MnFeCo6 (P4/mmm) by GGA-PBE (remark: doubtful) => density of states within about 0.2 eV of the Fermi level 1.426 states/eV per atom, spin polarisation near the Fermi level -21.55 %, largest spin moment on one atom 2.541 μB
Ni$_{6}$In$_{2}$BiSb (Pmm2, no. 25), -1% biaxial strain parallel to (100) by PET-OMat-S (machine-learned potential) => energy relative to the unstrained cell 1.739 meV/atom, mean in-plane stress, positive in tension -1.771 GPa
Zr$_{2}$CN (Fmmm, no. 69) by LDA (remark: doubtful: it includes the strain energy of another functional's geometry) => energy relative to the Pmmn order -0.697 meV/atom
Gd$_{2}$CuGe$_{2}$O$_{8}$ (Cm, no. 8) by PBE+U => volume 13 Å³ per atom
WTa$_{3}$ (P4/mmm, no. 123) by GGA-PBEsol => elastic constant C33 326.3 GPa, elastic constant C44 72.01 GPa, Poisson's ratio (Hill average) 0.358, longitudinal speed of sound in a polycrystal 4.328 km/s, transverse speed of sound in a polycrystal 2.037 km/s, elastic Debye temperature 265.2 K
SrHfO3 (R3m), on the lattice of SrTiO3 by GW (G0W0 from PBE) => calculated band gap 5.8 eV [observed: unstrained SrHfO3 (cubic perovskite, Pm-3m): band gap = 6.1 eV]
Na$_{2}$AgAl$_{3}$O$_{6}$ (C2/m, no. 12), C2/m-ordered, unlike-pair fraction 56% by MACE-MPA-0 (machine-learned potential) => energy of formation -2.4 eV per atom
LiSr$_{3}$IrO$_{6}$ (R$\bar{3}$c, no. 167) by GGA-PBE => net moment 0.2 μB per atom
Fe$_{6}$Ga$_{2}$C (P4/mmm, no. 123), -3.6% biaxial strain parallel to (100) by GGA-PBEsol => net moment 1.1 μB per atom
ZrNbRu$_{2}$Si$_{2}$ (Pm, no. 6), -1% biaxial strain parallel to (010) by PET-OMat-S (machine-learned potential) => volume 15 Å³ per atom
Ag2CuSn (I-4m2) by GGA-PBE => density of states within about 0.2 eV of the Fermi level 0.262 states/eV per atom
Hf$_{2}$Ta$_{3}$C$_{5}$ (R$\bar{3}$m, no. 166), under 3 GPa by GGA-PBE => volume 12 Å³ per atom
delafossite copper indium oxide, -1% biaxial strain parallel to (0001) by revPBE => volume 15 Å³ per atom [observed: unstrained CuInO2 (R-3m): volume = 13.60 Å³/atom (diffraction)]
InGa$_{2}$Sb$_{3}$ (P3m1, no. 156) by GGA-PBE => lowest optical phonon at the zone centre (negative if imaginary) 33.93 cm⁻¹
hexagonal molybdenum phosphide by GGA-PBE (remark: without LO-TO splitting) => top optical phonon 399 cm⁻¹ [observed: highest zone-centre phonon = 409 cm⁻¹ (single crystal, Raman at room temperature)]
NbMnCoAl (F$\bar{4}$3m, no. 216) by SevenNet-0 (machine-learned potential) => energy of formation -0.4 eV per atom